DFT (PBEsol) predicts that trigonal MgHg2SeTe2 [P3m1, trigonal] has a ΔHf of -0.37 eV atom⁻¹. In experiments on Cs2NaLuCl6 (Fm-3m), the formation enthalpy is -2390 kJ/mol (ideal cryolite (elpasolite), cubic, single crystal, 298 K, solution calorimetry with thermochemical cycle). PET-MAD-S 1.6+D3(BJ) (machine-learned potential) gives Cs2NaLuCl6 double perovskite [Fm-3m] a ΔHf of -2.53 eV atom⁻¹. vdW-DF-cx predicts that trigonal BaScMg2In2 [P-3m1, trigonal] has a cell volume per atom of 28.4 A^3/atom. MN12-SX predicts that Mg2CdZnTe4 [Pmm2] has a computed band gap Eg of 2.36 eV.